Calculated properties

formula & symmetry & system & experiment & method & remark & highest phonon wavenumber at q = 0 (without LO–TO splitting) [cm-1] \\
\hline
CdI2-type SiS$_2$ & - & +0.5% strain applied along the [11-20] axis & unstrained SiS2 (bulk chain structure of edge-sharing tetrahedra, Ibam): highest zone-centre phonon = 630 cm⁻¹ (Raman) & optB88-vdW & without LO-TO splitting & 548 \\
GaS & No. 166 & -1% strain applied along the [0001] axis & GaS (3R rhombohedral R-3m): highest zone-centre phonon = 362 cm⁻¹ (film, Raman) & rev-vdW-DF2 & without LO-TO splitting & 354 \\
Ga3NAs2 & P3m1 & +2.4% biaxial strain in the (10-10) plane, other dimensions held & - & r²SCAN & without LO-TO splitting & 554 \\
Zn$_3$SnO & No. 221 & - & - & HSE06 & without LO-TO splitting & 232 \\